Calculations on GdMnSc<sub>22</sub>Se<sub>24</sub>Te<sub>12</sub> in Pmm2 with HSE yield a calculated bandgap of 0.09 eV. Calculations on BaBi<sub>24</sub>Pd<sub>7</sub>Rh in R3 with r²SCAN+rVV10 yield a rigidity modulus of 21 GPa and a modulus of elasticity in tension of 57 GPa. With r²SCAN+rVV10, we obtain for FLaTe in P6<sub>3</sub>/mmc a mass density of 6.59 g/cm³, an energy above the convex hull of competing phases of 8 meV per atom and a cohesive energy of 5.63 eV/atom. With r²SCAN, we obtain for GeO<sub>8</sub>Zr<sub>3</sub> in I-42m a volume per atom of 11.0 Å³ per atom. Experimentally, GeO8Zr3 (I-42m) has a volume of 10.91 Å³/atom (diffraction). With r²SCAN, we obtain for LiCa2CeSeS3 in Cmcm (remark: the magnetic order is undecided) a magnetization M of 0.00 Bohr magnetons per atom. With r²SCAN, we obtain for Cu<sub>4</sub>KS<sub>3</sub> in P4/mmm a volume per atom of 17.3 Å³ per atom. Calculations on BeK<sub>2</sub>S<sub>4</sub>Si in P2/c with HSE yield a calculated bandgap of 4.35 eV. Calculations on S<sub>5</sub>TeW<sub>3</sub> in C2/m with DD-RSH-CAM with spin-orbit coupling yield an offset of the lowest direct gap above the band gap calculated with DD-RSH-CAM of 0.37 eV. Calculations on ordered MoSe<sub>0.5</sub>S<sub>1.5</sub> in P6<sub>3</sub>/mmc with HSE yield a calculated minimum vertical gap between the valence and conduction bands of 1.92 eV and a calculated band gap with SOC of 1.37 eV. When MoSe0.5S1.5 (alloy, P63/mmc) is measured, the optical gap is 1.79 eV (1 layer, photoluminescence). Calculations on MgTiNi2Sb2 in I-42d with HSE yield a calculated bandgap of 0.53 eV. In the lab, MgTiNi2Sb2 (alloy, F-43m) shows a band gap of 0.22 eV (thermal activation of electrical conductivity). Calculations on B<sub>3</sub>LiNaSi in P-3m1 with r²SCAN+rVV10 yield a formation energy from the elements of -0.08 eV/atom. With r²SCAN, we obtain for Co<sub>2</sub>MnN<sub>3</sub> in Cc a magnetization M of 0.00 Bohr magnetons per atom. With r²SCAN, we obtain for Lu4Mn4B13C3 in Pm a formation energy from the elements of -0.55 eV/atom. Calculations on Al<sub>2</sub>CaNa<sub>2</sub>O<sub>12</sub>P<sub>2</sub>Si in I4<sub>1</sub>/acd with HSE yield a calculated bandgap of 7.26 eV. Calculations on Ge<sub>3</sub>Sc<sub>2</sub>Zr in Cmcm with r²SCAN yield a formation energy from the elements of -0.89 eV/atom. Calculations on C<sub>8</sub>Nb<sub>3</sub>Sc<sub>6</sub> in P-31m with r²SCAN yield a formation energy from the elements of -0.69 eV/atom. With r²SCAN, we obtain for Pd<sub>16</sub>Ta<sub>5</sub>Ti<sub>7</sub> in P4mm a bulk modulus B<sub>0</sub> of 188 GPa. With r²SCAN, we obtain for SrBi12Sc10ZrO36 in P1 a volume per atom of 14.0 Å³ per atom. Calculations on CN<sub>4</sub>Ta<sub>4</sub>W in C2 with r²SCAN yield a magnetization M of 0.00 Bohr magnetons per atom. With r²SCAN, we obtain for a (010)-oriented BaH<sub>12</sub>Ir<sub>2</sub>Nd<sub>2</sub>Te surface in C2/m an E<sub>surf</sub> of 0.39 J/m². With r²SCAN, we obtain for AlIr<sub>2</sub>La<sub>2</sub> in C2/c a volume per atom of 22.4 Å³ per atom. Calculations on CoNi<sub>2</sub> in Cmcm with r²SCAN yield a formation energy from the elements of 0.00 eV/atom. Calculations on O<sub>3</sub>SbY in R-3 with r²SCAN+U yield a magnetization M of 0.00 Bohr magnetons per atom. With HSE, we obtain for Ca<sub>2</sub>Ge<sub>7</sub>O<sub>16</sub> in P-4b2 a calculated minimum vertical gap between the valence and conduction bands of 5.11 eV, a calculated band gap with SOC of 5.08 eV, a mass density of 4.65 g/cm³ and an energy above the convex hull of competing phases of -15 meV per atom. Experimentally, Ca2Ge7O16 (P-4b2) has an optical gap of 5.5 eV (powder, diffuse reflectance).